formula  symmetry  case  functional  remark  computed E_gap [eV]  observed
BaZrO3  I4/mcm  +6.75% shear strain between [110] and [001]  DD-PBE0  -  4.74  unstrained BaZrO3 (Pm-3m): band gap 5.1 eV (powder, UV-vis diffuse reflectance)
K2ReF6  P-3m1, #164  -  HSE06  -  4.05  -
Sr3Ag2Zn2Sb4  P-3m1  +4.5% shear strain between [1-100] and [0001]  HSE06  -  0.00  -
Nb5Pb  Cmmm  -1% biaxial strain in the (010) plane  r2SCAN+SOC  -  0.00  -
NaScAs2O7  C2, #5  -  PBE0-1/3  -  7.45  -
ordered In0.75Ga0.25As0.5Sb0.5  Fmm2, #42  -1.5% biaxial strain in the (001) plane  PBEsol  -  0.00  -
SrInAlS4  P4/nbm  -  r2SCAN+D3(BJ)-ATM  -  2.66  -
Cs4RbAuO2Se  P4/mmm, #123  -  HSE06  -  2.30  -
GaInPAs  Pmm2  -  evGW0@r2SCAN  -  1.24  -
ordered Sn0.25Ge0.75P  Pm, #6  -  HSE06+D3(BJ)  -  0.20  -
Sr2PdLiAs2  P-6m2, #187  -  HSE06  -  0.00  -
Pb3P4  P-43m  -  revTPSS  doubtful: the gap is so narrow that the bands may be crossed or inverted  0.07  -